formula  space group  case  experiment  functional  remark  result
InAlO₃  P6₃/mmc, no. 194  -  -  PBEsol  -  volume 10.9 Å³/atom
Na₅NiSN₂  P4/mmm, no. 123  -  -  PBEsol  -  density 2.212 g/cm³; mean distance to the nearest neighbour 2.209 Å; lattice constant a 4.676 Å; lattice constant c 8.027 Å; mean distance from the N site to its first shell of neighbours 1.671 Å
InAuAlAs₃  Cm, no. 8  at the lattice parameters of InGaAlAs₃  -  PW91  -  density of states within about 0.2 eV of the Fermi level 0.521 states/eV per atom
InGaO₃ II  -  (112̄0) in-plane biaxial strain of -1.5%  -  LDA  -  strain normal to the (11-20) plane 1.647 %
AlInGa2O6  P-3m1  -0.75% biaxial strain in the (10-10) plane  -  r2SCAN  doubtful: it includes the strain energy of another functional's geometry  energy relative to the unstrained cell -1.343 meV/atom
MgO  P42/mnm  -  MgO (rocksalt, Fm-3m): highest zone-centre phonon = 396 cm⁻¹ (single crystal, 300 K, infrared spectroscopic ellipsometry)  LDA  without LO-TO splitting  highest zone-center phonon 624 cm-1
SnPbSeTe  R3m, no. 160  -  -  rev-vdW-DF2  -  formation energy -0.43 eV/atom
InGa2N3  I-4m2  -  -  r2SCAN  -  lattice constant a 3.285 Å; lattice constant c 14.10 Å; density 6.471 g/cm³; mean distance to the nearest neighbour 1.992 Å
AlTaO4  Cmc21  on the lattice of ScTaO4  -  PBEsol  -  mean distance to the nearest neighbour 1.851 Å; mean distance from the Al site to its 7 nearest neighbours 2.267 Å
ErFe₂SiC  Cmcm, no. 63  -  -  PBE  -  formation energy -0.55 eV/atom
CuZr  R3̄m, no. 166  -  -  PBEsol  -  formation energy 0.18 eV/atom
PbSiC₂  R3m, no. 160  -  -  BLYP  -  lowest optical phonon at the zone centre (negative if imaginary) 138.8 cm⁻¹
GaB3P4  P-43m  -  -  revPBE+D3(BJ)  -  hole mass (harmonic mean over directions) 0.239 m_e
Ag₃AsS₃  R3c, no. 161  (0001) in-plane biaxial strain of -1.2%  -  TPSS  doubtful  electron effective mass 0.46 m_e
Pb4SSe3  Pmm2  -  -  rev-vdW-DF2  without LO-TO splitting  highest zone-center phonon 172 cm-1
tetragonal perovskite BaTiO₃  -  -  volume = 12.81 Å³/atom (298 K, diffraction)  PBEsol  -  volume 12.7 Å³/atom
CsAg₂In₂As₃  P4̄m2, no. 115  -  -  PBEsol  -  formation energy -0.15 eV/atom
Pt₅RuGe₂Si  Pm, no. 6  (100) in-plane biaxial strain of -1%  -  PBEsol  -  density of states within about 0.2 eV of the Fermi level 0.556 states/eV per atom
ScZnInO₄  R3m, no. 160  (0001) in-plane biaxial strain of +2%  -  PBE  -  strain normal to the (0001) plane -1.654 %
Ti₄CrC₅  R3̄m, no. 166  (0001) in-plane biaxial strain of -0.5%  -  MACE-MPA-0 (machine-learned potential)  -  volume 9.7 Å³/atom
Na₃LiCrO₄  P1̄, no. 2  -  -  r2SCAN  -  largest spin moment on one atom 1.840 μB
NaLi₂Bi₃S₆  C2/m, no. 12  (010) in-plane biaxial strain of +3%  -  PBEsol  -  energy relative to the unstrained cell 9.852 meV/atom; mean in-plane stress, positive in tension 2.356 GPa
Sr₂TaTiO₆  Fm3̄m, no. 225  -  -  r2SCAN  doubtful: it includes the strain energy of another functional's geometry  formation energy -3.38 eV/atom
HgMg3S2Se2  P3m1  -  -  PBE  -  electron effective mass 0.17 m_e
ordered PdSe₁.₅S₀.₅  P2₁, no. 4  [010] axis strained uniaxially by -0.5%  -  rev-vdW-DF2  doubtful  density of states within about 0.4 eV of the Fermi level 0.204 states/eV per atom
Ti₃NiSi₄  Pm, no. 6  (001) in-plane biaxial strain of +2.25%  -  r2SCAN  -  calculated band gap 0.00 eV
MgIr₂O₄  Fd3̄m, no. 227  biaxially strained by +3% in the (001) plane, cell otherwise fixed  -  PET-OMAD-S (machine-learned potential)  -  lowest optical phonon at the zone centre (negative if imaginary) 123.8 cm⁻¹
hcp Cu  -  biaxially strained by +1.6% in the (0001) plane, cell otherwise fixed  -  LDA (VWN)  -  density of states within about 0.2 eV of the Fermi level 0.325 states/eV per atom; mean Fermi velocity 9.957 10⁵ m/s
alpha-cristobalite SiO₂  -  -  -  r2SCAN  -  energy relative to the C2221 structure -0.76 meV/atom
ordered Ba₀.₅Ca₀.₅HfO₃  P4/mmm, no. 123  -  -  SevenNet-0 (machine-learned potential)  -  volume 14.3 Å³/atom
CsBr  Fm-3m  on the lattice of CsCl  unstrained CsBr (CsCl type, Pm-3m): band gap = 7.3 eV (mostly low-temperature values)  GW (G₀W₀@PBE)  -  calculated band gap 6.93 eV
ZnGeO₂  Cmc2₁, no. 36  -  -  HSE06@PBE  -  calculated band gap 2.39 eV